First-principles data

formula; symmetry; method; cell volume per atom [Å3/atom]; experiment
Mg5ZnGa4; P4/mmm; DFT-r2SCAN; 18.4; -
MnCu2In; Fm-3m; r²SCAN+rVV10; 14.5; volume 15.02 Å³/atom (diffraction)
orthorhombic RhAg6Au2; Immm, No. 71; DFT-PBEsol; 16.4; -
tetragonal Li2AuSn2; I4_1/amd, No. 141; PET-OMAD-S (machine-learned potential); 20.3; -
tetragonal Sc5SiTe4; I4/m, No. 87; DFT-PBEsol; 23.6; -
Hf2ZnC; Cmcm; DFT-PBEsol; 15.3; -
monoclinic LaBiO2Se; P2_1/m, No. 11; DFT-r2SCAN; 21.2; -
monoclinic AuAg6In2; C2/m, No. 12; DFT (LDA); 17.2; -